hcp Tc in P63/mmc
functional: r2SCAN0
bulk modulus: 357 GPa
experimental value: bulk modulus 281 GPa (hcp, polycrystal, 298 K)

C15 ZrFe2
functional: vdW-DF-cx
bulk modulus: 170 GPa
experimental value: bulk modulus 148.2 GPa (C15 Laves, polycrystal, corrected for porosity, ultrasonic pulse-echo)

chalcopyrite ZnSnAs2
functional: PBE+D3
bulk modulus: 60 GPa

rock salt EuSe
functional: r2SCAN
bulk modulus: 46 GPa
experimental value: bulk modulus 48 GPa (cubic)

Nb2SnC MAX phase, r2SCAN-optimized structure
functional: RPA
bulk modulus: 178 GPa
experimental value: bulk modulus 180 GPa (211 MAX phase, hexagonal, powder, 300 K, high-pressure synchrotron XRD in DAC)

rock-salt HfN in Fm-3m
functional: vdW-DF-cx
bulk modulus: 291 GPa
experimental value: bulk modulus 306 GPa (rock salt)

rock-salt EuTe in Fm-3m
functional: PBEsol, Reuss's bound at 300 K, on the crystal relaxed again in that
bulk modulus: 37 GPa
experimental value: bulk modulus 40 GPa (298 K)

TiOCl in Pmmn, No. 59
functional: PBE0, Reuss's bound, as under hydrostatic pressure
bulk modulus: 3 GPa
experimental value: bulk modulus 31 GPa (orthorhombic layered oxyhalide, ambient-pressure phase, 300 K, synchrotron x-ray powder diffraction)

BaMgF4 in Cmc21, No. 36
functional: r2SCAN+D3, Reuss's bound, as under hydrostatic pressure
bulk modulus: 57 GPa
experimental value: bulk modulus 60.65 GPa (orthorhombic, 293 K, adiabatic, Hill average of measured single-crystal constants, ultrasonic pulse)

chalcopyrite ZnSnP2
functional: optB86b-vdW
bulk modulus: 69 GPa
experimental value: bulk modulus 69.4 GPa (chalcopyrite, 298 K)

V6O13 in C2/m, No. 12
functional: r2SCANh
bulk modulus: 183 GPa

zinc-blende GaAs in F-43m
functional: HSEsol
bulk modulus: 78 GPa
experimental value: bulk modulus 75 GPa (cubic)